Simulation summary

Task: estimate the r2SCAN+D3(BJ) result for GaAsSiSe (P3m1).
Answer: volume 23.7 Å³/atom

Q: What does PBEsol give for TaB3 (C2/m) (remark: without LO-TO splitting)?
A: The highest phonon wavenumber at q = 0 (without LO–TO splitting) is 945 cm-1.

Q: What does PBEsol give for tetragonal ZrIn3 (I4/mmm, #139) (+1.2% equibiaxial strain in (001)) (remark: without LO-TO splitting)?
A: The highest phonon wavenumber at q = 0 (without LO–TO splitting) is 175 cm-1.

Q: What does rMS-RPBEl give for orthorhombic V4NiPd (Cmmm, #65) (+1.5% equibiaxial strain in (001))?
A: The near-Fermi-level density of states (DOS, window half-width ≈ 0.2 eV) is 1.046 states/eV per atom.

Q: What does PET-MAD-S 1.6+D3(BJ) (machine-learned potential) give for monoclinic CH5NO2 (Pc, #7) (at 1 gigapascals)?
A: The volume is 8.0 Å³/atom.

Q: What does LAK give for monoclinic InGa2NSb2 (Cm, #8)?
A: The calculated VBM–CBM gap is 0.00 eV.

Q: What does LDA give for cubic MnGa4 (Im-3m, #229) (+1% equibiaxial strain in (001))?
A: The near-Fermi-level density of states (DOS, window half-width ≈ 0.4 eV) is 0.525 states/eV per atom and the largest on-site spin moment is 0.833 μB.
Experimentally, MnGa4 (Im-3m) has an ordered moment of 0.8 μB (for Mn, at 1.5 K, by neutron powder diffraction, on a polycrystal).

Task: estimate the PBEsol result for rhombohedral Ta3Mo3Sb2 (R32, #155) (using the V3Mo3Sb2 cell parameters).
Answer: ρ_ab (phonon-limited, 300 K) 17.83 uOhm cm, phonon-limited resistivity along the c axis at room temperature 17.38 uOhm cm, electron-phonon coupling constant λ 0.375 and mean free path of electrons at room temperature 6.910 nm

Q: What does PBEsol give for chalcopyrite CuInSe2 (I-42d) (+1.6% uniaxial strain along [110]) (remark: without LO-TO splitting)?
A: The highest phonon wavenumber at q = 0 (without LO–TO splitting) is 208 cm-1.
In the lab, unstrained CuInSe2 (I-42d) shows a highest zone-centre phonon of 212 cm⁻¹ (unpolarised far-infrared reflectivity).

Task: estimate the r²SCAN result for cubic Nb3Rh (Pm-3n, #223) (-2% equibiaxial strain in (111)) (remark: without LO-TO splitting).
Answer: highest phonon wavenumber at q = 0 (without LO–TO splitting) 301 cm-1

Task: estimate the rigid-ion Morse (force field) result for delafossite ScCuO2 (R-3m) (+1.5% biaxial strain in the (11-20) plane).
Answer: strain-induced change in total energy 6.865 meV atom⁻¹ and average in-plane normal stress (+ tensile, − compressive) 5.582 GPa

Task: estimate the r2SCAN+D3(BJ)-ATM result for Ruddlesden–Popper Sr3Ti2O7 (I4/mmm, #139) (-1.6% equibiaxial strain in (001)).
Answer: strain-induced change in total energy 6.993 meV atom⁻¹ and average in-plane normal stress (+ tensile, − compressive) -5.660 GPa

Q: What does PBE0 give for rhombohedral MgHg4Se2Te3 (R3m, #160)?
A: The volume is 32.5 Å³/atom.

Q: What does optB88-vdW give for tetragonal LaRhP (I4_1md, #109) (uniaxial [110] strain of -1.6%)?
A: The volume is 20.9 Å³/atom.

Q: What does HSE06 give for hexagonal LaPtSn (P-6m2, #187) (-1.2% equibiaxial strain in (11-20))?
A: The lowest zone-center optical phonon frequency (negative if imaginary) is 82.77 cm-1.

Q: What does r²SCAN give for tetragonal SiS2 (I-42d)?
A: The mean κ_lat (T = 300 K) is 14.69 W/mK, the κ_L perpendicular to c at room temperature is 13.14 W/mK, the κ_L,c(300 K) is 17.79 W/mK and the average κ_L at room temperature (isotopically pure) is 14.95 W/mK.